Simulation summary

C2H8ClNOSi (P-1) was studied in r2SCAN+rVV10, where its cell volume per atom equals 10.4 Å3/atom.
TiNi5Cu2 (I4/mmm) (+1.6% biaxial strain in the (001) plane) was studied in MACE-MPA-0 (machine-learned potential), where its strain energy equals 3.156 meV per atom and its avg. in-plane stress (+ = tension) equals 2.677 GPa.
SnSiO4 (P312) (+3% equibiaxial strain in (0001)) was studied in PBEsol0, where its computed smallest valence-to-conduction band gap at the same k-point equals 4.514 eV.
Ca2Nb2O7 (C2/m) (-1% equibiaxial strain in (001)) was studied in r2SCAN (remark: doubtful), where its conduction-band effective mass equals 2.70 m₀.
C11H17NO3 (P1) (+1.5% axial strain along [001] at fixed cross-section) was studied in HSE06+D3(BJ) (remark: doubtful), where its conduction-band effective mass equals 4.39 m₀.
CdHg3S4 (P-43m) was studied in HISS, where its computed E_gap equals 1.24 eV.
Ag3PO4 (P-43n) (+1.6% axial strain along [001] at fixed cross-section) was studied in r2SCAN, where its E_onset (α = 10 μm⁻¹) equals 4.095 eV, its reflectivity at 589 nm equals 12.57 %, its refractive index at a wavelength of 589 nm equals 2.096, its Im(ñ) at 589 nm equals 0.059, its refractive index at a wavelength of 193 nm equals 2.019 and its Im(ñ) at 193 nm equals 0.984. In experiments on unstrained Ag3PO4 (P-43n), the refractive index is 1.975 (powder, at 589 nm, grain immersion in index oils).
Cu2AuSn (Cmmm) (in the Cu2InSn lattice) was studied in LAK, where its N(E) within ~0.2 eV of EF equals 0.340 states/eV per atom.
YCr4C4 (I4/m) was studied in PBEsol, where its cell volume per atom equals 10.5 Å3/atom.
WCrCo6 (Pmm2) was studied in r2SCAN (remark: doubtful), where its magnetization M equals 0.53 μB per atom.
monoclinic KO3Cl was studied in PBEsol (remark: doubtful), where its wavenumber of the lowest-lying optical phonon at the Brillouin zone centre (negative if imaginary) equals 53.28 cm-1.
Within PET-OMat-S (machine-learned potential), V2PdAg (P4/mmm) is found to have an elastic stiffness coefficient c44 of 90.57 GPa and a Voigt-Reuss-Hill Poisson ratio ν_VRH of 0.327.
Within MACE-MPA-0 (machine-learned potential), NbTiPt6 (P4/mmm) is found to have an elastic stiffness coefficient c44 of 109.1 GPa, a Voigt-Reuss-Hill Poisson ratio ν_VRH of 0.326, a longitudinal sound velocity vl (polycrystalline) of 4.658 km s⁻¹, a vt (polycrystal) of 2.365 km s⁻¹ and a Debye temperature from elastic constants of 315.5 K.
W3Se3S2Te (Cm) (+6.75% shear deformation between [100] and [010]) was studied in GFN1-xTB (tight binding) (remark: doubtful: it relaxed to a cell whose proportions differ from the given one's by over 8%), where its conduction-band effective mass equals 0.55 m₀.
Within r2SCAN, CrPt12 (Im-3) (remark: not the ground state) is found to have a N(E) within ~0.4 eV of EF of 1.321 states/eV per atom, a spin polarization near EF of 21.00 % and a maximum spin magnetic moment on a single atom of 2.817 μB.
C6H11AuCl2S3 (P212121) (+1% uniaxial strain along [001]) was studied in HSE06+D3, where its computed E_gap equals 4.64 eV.